Computed values

1. L12 VPd$_3$, vanadium-site Y, 1 of 8 replaced: hybrid DFT (HSE06) (remark: doubtful: the run may have ended in a false, metastable or unconverged electronic or spin state) density of states within about 0.4 eV of the Fermi energy 0.563 states/eV per atom, spin polarization ratio near the Fermi energy 36.16 %, total magnetic moment per cell 12.79 μ_B, largest local spin magnetic moment μ$_{spin}$ 2.195 μ_B
2. RaPo3 [P4/mbm], (100) surface, 16.5 Å film: DFT-PBEsol IP 4.7 eV
3. HfRuFeGa(110) surface [#216], t$_{film}$ = 8.6 Å: DFT-PBEsol surface energy γ 2.2 J/m²
4. ReOCl$_4$ [#79], O-site S, 1 of 5 replaced: r²SCAN+rVV10 average distance from the dopant atom to the nearest neighboring atom 2.051 Å, relative change in volume per atom 6.758 %
5. Ba$_3$Be$_3$AsP$_2$H$_3$ [#146]: DFT-PBEsol calculated electronic band gap 1.3 eV
6. Ga5AlP6 [Pmm2], N substituting for P (site 1 of 4), 1 in 12: hybrid DFT (HSE06) calculated largest eigenvalue gap in the neighborhood of the Fermi level 1.406 eV, calculated gap between the highest occupied and lowest unoccupied levels 1.406 eV
7. ZrS$_2$(100) surface [#11], t$_{film}$ = 14.4 Å: EV93 IP 5.7 eV; vs measured: ZrS2 (P-3m1): ionisation energy 6.9 eV (single crystal, (001) face, photoemission threshold)
8. MnNi$_6$Zn [#123]: DFT (r2SCAN) density of states within about 0.4 eV of the Fermi energy 0.701 states/eV per atom, spin polarization ratio near the Fermi energy -42.73 %, largest local spin magnetic moment μ$_{spin}$ 3.562 μ_B
9. Sb$_3$AsTe$_3$ [#12], neutral Sb on the As site, 42-atom supercell, elemental reference states: rVV10 energy of formation -0.1 eV
10. Au$_4$InGa$_2$ [#166]: HISS calculated electronic band gap 0.0 eV
11. BiSbTe$_3$ [#160]: HSE03 calculated electronic band gap 0.5 eV
12. CsBi$_2$F$_7$, (100)-oriented slab, roughly 7 angstroms thick, using the ordered phase's crystallographic axes, outermost fluorine atoms replaced by hydrogen: hybrid DFT (HSE06) calculated electronic band gap 4.9 eV
13. Bi$_3$Sb$_3$S$_4$Te$_5$ [#1], nanosheet, thickness 1 layer: sX-LDA calculated electronic band gap 1.1 eV
14. GeSe [R-3m], sheet, 3 layers: r²SCAN+rVV10 (remark: doubtful) IP 4.1 eV; vs measured: GeSe (orthorhombic (GeS-type, Pnma)): ionisation energy 5.47 eV (photoemission)
15. Ba4HfSnRu2O12 [R-3m]: MACE-MPA-0 (machine-learned potential) c$_{44}$ 2.99 GPa, Γ-point frequency of the computational cell's topmost phonon branch 760.7 1/cm, E$_{mix}$ (ref. Ba$_4$HfRu$_3$O$_{12}$ and Ba$_4$HfSn$_3$O$_{12}$, both R-3m) 35.28 meV/atom, Poisson's ratio (Voigt–Reuss–Hill average) 0.402
16. SrAsH [P21/m]: DFT (r2SCAN) a 4.379 Å, unit-cell edge length b 4.778 Å, unit-cell parameter c 6.471 Å
17. CsNiI3 [P63/mmc], (10-10) surface, 20.5 Å film: DFT-PBEsol (remark: not the ground state) surface energy γ 0.1 J/m²
18. Ca$_2$MgRuO$_6$ [#12], neutral Mg on the Ru site, calculated in a cell of 40 atoms: HSE12 total magnetic moment per cell 2 μ_B, largest local spin magnetic moment μ$_{spin}$ 0.868 μ_B
19. Co4NiCu2 [R3m], (11-20) surface, 4.9 Å film: r²SCAN+rVV10 (remark: doubtful: it includes the strain energy of another functional's geometry) surface energy γ 2.6 J/m²
20. Be6Cd2Zn4Te11Br [Cm], close pair: DFT (r2SCAN) calculated gap between the highest occupied and lowest unoccupied levels 0.000 eV, calculated largest eigenvalue gap in the neighborhood of the Fermi level 0.266 eV
21. Sr$_5$MgZn$_2$ [#69], neutral Mg on the Zn site, calculated in a cell of 32 atoms: DFT-PBEsol density of states within about 0.4 eV of the Fermi energy 1.118 states/eV per atom
22. FePt$_3$ [#123], Fe-site Ni, 1 of 8 replaced: DFT (r2SCAN) spin polarization ratio near the Fermi energy 5.52 %, largest local spin magnetic moment μ$_{spin}$ 3.614 μ_B
23. Fe$_2$CoNi$_3$(100) surface [#65], t$_{film}$ = 5.2 Å: DFT-PBEsol calculated electronic band gap 0.0 eV
24. Hf3CuC [Cmcm], (110) surface, 12.6 Å film: DFT-PBEsol density of states within about 0.2 eV of the Fermi energy 0.635 states/eV per atom
25. YSc2In2N5 [R3m], Si substituting for N (next to 3 In and 3 Sc), 5% Si: TPSS calculated gap between the highest occupied and lowest unoccupied levels 0.000 eV
26. HfPt$_3$Pd$_4$(010) surface [#71], t$_{film}$ = 4.0 Å: r²SCAN+SOC (remark: doubtful) density of states within about 0.2 eV of the Fermi energy 0.831 states/eV per atom
27. Ti$_2$TaW$_2$Mo$_4$(001) surface [#12], t$_{film}$ = 6.7 Å: hybrid DFT (HSE06) work function Φ 4.6 eV
28. Y$_2$Pd$_6$B(0001) surface [#166], t$_{film}$ = 9.3 Å: mBEEF work function Φ 4.4 eV
29. Pd$_2$Al [#62]: optB88-vdW density of states within about 0.4 eV of the Fermi energy 0.355 states/eV per atom
30. Fe2NiTe2 [Ibam], sheet, 2 layers: PBEsol+DMFT largest local d moment surviving at long times in the paramagnet 2.392 μ_B, highest instantaneous on-site magnetic moment of the d electrons 2.658 μ_B
31. KYIn$_2$Cl$_6$ [#146], Y-site Sr, 1 of 4 replaced: DFT (r2SCAN) energy of substitution 1.6 eV
32. Hg$_3$STe$_2$(010) surface [#44], t$_{film}$ = 20.1 Å: hybrid DFT (HSE06) IP 5.3 eV